First-principles data

According to HISS, Ca2Si3GeO10 (P-1) (remark: doubtful: it includes the strain energy of another functional's geometry) has an energy of mixing from CaGe2O5 and CaSi2O5 in the C2/c structure of -18.68 meV/atom. At the BEEF-vdW level, Cs2Rb2BeP2 (R-3m) shows a formation energy of -0.4 eV per atom. At the DFT-r2SCAN level, Cu3Pt (R-3m) (on the lattice of Cu3Ni) (remark: without LO-TO splitting) shows a highest zone-center phonon frequency of 327 cm⁻¹. At the PET-OMat-S (machine-learned potential) level, Al₃BP₃As (No. 25) (+1% equibiaxial strain in (001)) shows a mean lattice thermal conductivity at 300 K of 26.79 W/(m K) and a mean lattice thermal conductivity at 300 K with a single isotope of each element of 26.86 W/(m K). According to DFT-PBEsol, AgZn₂AlO₄ (No. 121) has a volume of 12 Å³ per atom. According to DFT-r2SCAN, SiC2N4 (Pn-3m) (at 4 GPa) has a static dielectric constant of 4. According to r2SCAN+D3(BJ), trigonal selenium (No. 152) (+1% uniaxial strain parallel to [0001]) (remark: without LO-TO splitting) has a highest zone-center phonon frequency of 232 cm⁻¹. When unstrained Se (P3221) is measured, the highest zone-centre phonon is 237 cm⁻¹ (Raman-active A1 mode). At the DFT-HSE06 level, Sr₆ZrO₈ (No. 225) shows a volume of 17 Å³ per atom. According to vdW-DF, Ba2La2O2S3 (C2/m) has a volume of 28 Å³ per atom. At the HSE06+D3(BJ) level, Cd₂N₂Se₃S₃ (No. 1) shows a formation energy of 0.2 eV per atom. At the DFT-PBEsol level, AgAlSiO₄ (No. 82) shows a shear modulus (Hill average) of 31.61 GPa, a Young's modulus (Hill average) of 84.55 GPa, an elastic constant C11 of 128.6 GPa, an elastic constant C12 of 54.22 GPa and an elastic constant C13 of 74.57 GPa. At the DFT (LDA) level, TiAuIn (No. 216) (+3% equibiaxial strain in (001)) shows a volume of 20 Å³ per atom. At the DFT-PBEsol level, InGa₂Al₂P₅ (No. 44) shows a static dielectric constant of 12. At the DFT-PBEsol level, Ta₂Nb₂AsP₃ (No. 8) shows a shear modulus (Hill average) of 115.8 GPa, a Young's modulus (Hill average) of 291.9 GPa, a highest zone-centre vibration of the computed cell of 405.6 cm⁻¹, an energy of mixing from Nb4AsP3 and Ta4AsP3 in the Cm structure of -0.765 meV/atom, a Poisson's ratio (Hill average) of 0.261 and a longitudinal speed of sound in a polycrystal of 6.186 km/s. At the DFT-PBEsol level, K6F4BrCl (C2/m) shows a formation energy of -2.4 eV per atom. According to r2SCAN+D3(BJ), In₂Te (No. 164) has a volume of 31 Å³ per atom. At the PET-OMat-S (machine-learned potential) level, CoPdNi₂In (No. 156) (remark: without LO-TO splitting) shows a highest zone-center phonon frequency of 267 cm⁻¹. According to DFT-HSE06, Ag2ZnSnS4 (Pc) has a computed band gap of 1.8 eV. According to r2SCAN+rVV10, Sr2NiSi3 (Pmm2) has a formation energy of -0.6 eV per atom. At the DFT (LDA) level, CaPdRhGe₂ (No. 119) shows a volume of 17 Å³ per atom. According to DFT-r2SCAN, Cu₂SbTe (No. 187) has a density of states within about 0.2 eV of the Fermi level of 0.435 states/eV per atom, a Drude plasma energy (mean over directions) of 7.269 eV, a Drude plasma energy (in the basal plane) of 6.837 eV, a Drude plasma energy (along c) of 8.065 eV, a resistivity times mean free path, ρλ (mean over directions) of 9.434 10⁻¹⁶ Ω m² and a resistivity times mean free path, ρλ (in the basal plane) of 10.52 10⁻¹⁶ Ω m². At the DFT (LDA) level, Zn₅S₃SeTe (No. 160) (+3% (10-10) biaxial strain, out-of-plane dimension fixed) shows a computed band gap of 0.0 eV. At the mTASK level, MnAlF₅ (No. 71) shows a largest spin moment on one atom of 4.753 μB. As measured, MnAlF5 (phase not stated) has an ordered moment of 4.05 μB (for Mn, 1.2 K). At the r2SCAN+D3(BJ) level, Sn3S2Se4 (P3m1) shows a lowest optical phonon at the zone centre (negative if imaginary) of 19.59 cm⁻¹.